First-principles data

Ag2HgPbS2Se2 (Fmm2) / r²SCAN / average volume per atom: 27.2 Å³ per atom
ScIrPdIn (I-4m2) / r2SCAN+rVV10 / calculated bandgap: 0.00 eV
BaRaZrSnO6 (F-43m) / HSE06+BSE / refractive index at 589 nm including excitonic effects: 2.173
Li5BiF8 (C2/m) / SevenNet-0 (machine-learned potential) (remark: without LO-TO splitting) / highest-frequency Γ mode without LO–TO splitting: 467 cm⁻¹
Na2SrSbH (P4/mmm) / MN12-SX / calculated bandgap: 0.99 eV
AlInGaBSb4 (Pm) / GGA-PBEsol / calculated bandgap: 0.00 eV
Ba2BeN2 (I4/mmm), +1.5% uniaxial strain along [100] / evGW0@r2SCAN / calculated E_g^dir: 1.756 eV
AgRu7 (P4/mmm) / GGA-PBEsol (remark: without LO-TO splitting) / highest-frequency Γ mode without LO–TO splitting: 245 cm⁻¹
TiNb2Mn (Immm) / TM / electronic DOS in a window of about ±0.2 eV centered on the Fermi energy: 0.872 states/eV per atom / average Fermi velocity: 3.639 10⁵ m/s
CuHg2ScSe4 (I-4), keeping the CuHg2AlSe4 lattice / evGW@r2SCAN / calculated E_g^dir: 1.417 eV
GaPOS3 (P1) / MACE-MPA-0 (machine-learned potential) / formation energy: -0.82 eV per atom
SbAs3N4O4 (P1) / HSE / formation energy: -0.13 eV per atom
BaAu2Si2 (Fmmm) / r²SCAN / unit cell dimension a: 6.452 angstrom / lattice parameter b: 6.455 angstrom / c: 10.22 angstrom / density ρ: 9.164 g/cm3 / average nearest-neighbour interatomic distance: 2.728 angstrom / average bond length from Ba to its 16 closest atoms: 3.441 angstrom
In2Te5 (I4/m), biaxially strained by -3% in the (001) plane / GGA-PBEsol (remark: without LO-TO splitting) / highest-frequency Γ mode without LO–TO splitting: 189 cm⁻¹
Sr2CdO3 (Immm) / r²SCAN / electron band mass: 0.34 m₀
CaCu2SiS4 (I-42m) / PBEsol+U+D4 / bulk modulus: 64 GPa
SrCo2Al9 (P6/mmm) / GGA-PBEsol / electronic DOS in a window of about ±0.4 eV centered on the Fermi energy: 0.220 states/eV per atom / polycrystalline shear modulus in the Voigt-Reuss-Hill approximation: 62.28 GPa / E_Hill: 151.4 GPa / c11: 165.8 GPa / c12: 58.65 GPa / c13: 47.44 GPa
dehydroxylated pyrophyllite (Al2Si4O11), +0.75% uniaxial strain parallel to [010] / r2SCAN+D3(BJ) / calculated bandgap: 4.96 eV
K3Na3H4F2 (Cm) / WC (remark: doubtful: it includes the strain energy of another functional's geometry) / formation energy: -1.00 eV per atom
W4Pt (R-3m), on the lattice of V4Pt / r²SCAN / electronic DOS in a window of about ±0.2 eV centered on the Fermi energy: 0.725 states/eV per atom / polarization-averaged intraband plasma energy: 6.001 eV / ħω_p,ab: 5.552 eV / ρ_0λ averaged over transport directions: 7.388 10⁻¹⁶ Ω m² / basal-plane resistivity scaling figure of merit (ρ_0λ): 8.412 10⁻¹⁶ Ω m² / ρλ figure of merit for c-axis transport: 5.941 10⁻¹⁶ Ω m²
InAl2GaAs2Sb2 (Pm), -1.5% biaxial strain in the (010) plane / GGA-PBEsol / minimum optical phonon frequency ω_min at the Γ point (imaginary modes negative): 34.69 cm⁻¹
Ca2PdO4 (Cmmm) / r²SCAN / electron band mass: 1.41 m₀
MoSSe (Cm), +2.25% biaxial strain in the (100) plane / rVV10 (remark: without LO-TO splitting) / highest-frequency Γ mode without LO–TO splitting: 400 cm⁻¹; vs measured: MoSSe (P3m1): highest zone-centre phonon 442 cm⁻¹ (film, 1 layer, 10 K, Raman)
TaCrIr10 (C2/m) / GGA-PBEsol (remark: without LO-TO splitting) / highest-frequency Γ mode without LO–TO splitting: 232 cm⁻¹
MgZnGeS4 (I-4), -1.2% uniaxial strain parallel to [110] / GGA-PBEsol / average volume per atom: 21.1 Å³ per atom
Ti2GaN (P6_3/mmc) / r²SCAN / average volume per atom: 12.9 Å³ per atom
AuCu2VSe4 (P-42m) / mBEEF / formation energy: -0.45 eV per atom
A15 Nb3Pt / r²SCAN / electronic DOS in a window of about ±0.4 eV centered on the Fermi energy: 1.068 states/eV per atom / polycrystalline shear modulus in the Voigt-Reuss-Hill approximation: 90.75 GPa / E_Hill: 239.0 GPa / c11: 402.8 GPa / c12: 125.2 GPa / c44: 67.84 GPa
BiMoN3 (Cmcm), keeping the YMoN3 lattice / r2SCAN+SOC / calculated E_g^dir: 1.461 eV
TaRhNi4 (F-43m), -0.75% biaxial strain in the (001) plane / r2SCAN+rVV10 / electronic DOS in a window of about ±0.2 eV centered on the Fermi energy: 1.006 states/eV per atom / elastic strain energy: 1.900 meV atom⁻¹ / average in-plane normal stress (+ tensile, − compressive): -3.573 GPa
SrMgSb (I4/mmm), at a pressure of 8 GPa / r²SCAN / volumetric change: -13.54 %
LaInOSe2 (Aem2) / MS1 / formation energy: -1.90 eV per atom